Simulation summary

| Formula | Symmetry | Case | Theory | Remark | Volume per atom [Å^3/atom] | expt. |
|---|---|---|---|---|---|---|
| Ga₃STe₂ | P3̄m1 | P3m1-type order, 17% pairs of dissimilar atoms | GGA-PBEsol | - | 22.0 | - |
| Na₂Si₂O₅ (disodium disilicate) | P4/mmm | - | GGA-PBE | - | 9.9 | Na2Si2O5 (P21/c): volume 13.09 Å³/atom (diffraction) |
| ZrO2 | Pnma | - | rigid-ion Morse (force field) | - | 22.0 | ZrO2 (P21/c): volume 11.73 Å³/atom (298 K, diffraction) |
| AlAsInSb | P3m1 | - | GGA-PBEsol | - | 28.6 | - |
| InAlGa2O6 | Cm | +1.2% uniaxial strain along [100] | SevenNet-l3i5 (machine-learned potential) | - | 11.8 | - |
| RhGe (rhodium monogermanide) | Pm3̄m | - | GGA-PBE | - | 14.6 | RhGe (Pnma): volume 15.01 Å³/atom (diffraction) |
| Al₃C₆Ti₄ | P6₃/mmc | - | GGA-PBEsol | - | 10.4 | - |
| Mg3S2Te | P3m1 | - | r2SCAN meta-GGA | - | 26.0 | - |
| cubic perovskite BaNbO3 | Pm-3m | - | GGA-PBE | - | 14.1 | volume 13.18 Å³/atom (diffraction) |
| AlGaN₂ | P4/mmm | (001) plane strained biaxially by +0.8% | GGA-PBEsol | - | 9.0 | - |
| Zn2SSe | P3m1 | - | PET-OMat-S+D3(BJ) (machine-learned potential) | - | 21.1 | - |
| WSi₂ (tungsten silicide) | Fm3̄m | - | GGA-PBEsol | - | 16.6 | WSi2 (I4/mmm): volume 13.48 Å³/atom (diffraction) |
| NbCoNiSi2 | I-4m2 | - | GGA-PBEsol | - | 12.6 | - |
| FeLuNiO₄ | R3m | (0001) plane strained biaxially by +1.2% | PET-OMat-S (machine-learned potential) | - | 12.4 | - |
| Ge₂N₄Sn | Pm | - | r2SCAN meta-GGA | - | 13.8 | - |
| SiGe | P3m1 | - | Tersoff (force field) | - | 21.3 | - |
| S (elemental sulfur) | C2/m | - | PET-OMat-S (machine-learned potential) | - | 18.4 | S (Fddd): volume 25.52 Å³/atom (diffraction) |
| Ta₆Ti | R3̄ | (0001) plane strained biaxially by +2.25% | GGA-PBEsol | - | 17.9 | - |
| AsFeInN | P3m1 | - | DFT-LDA | - | 15.2 | - |
| Cd₂GeSe₄Zn | Amm2 | at 6 gigapascals | DFT-LDA | - | 19.7 | - |
| Bi₄P₂SeTe₅ | P3m1 | (101̄0) plane strained biaxially by -2% | optB88-vdW | - | 30.5 | - |
| ZrTiNi2 | Pm | - | PET-OMat-S (machine-learned potential) | doubtful | 15.3 | - |
| CN₃Nb₄ | P3̄m1 | - | SevenNet-0 (machine-learned potential) | - | 11.4 | - |
| B-ditantalum pentoxide | - | (010) plane strained biaxially by +2.25% | PET-MAD-S 1.6 (machine-learned potential) | - | 12.3 | unstrained Ta2O5 (Pmmm): volume 12.73 Å³/atom (diffraction) |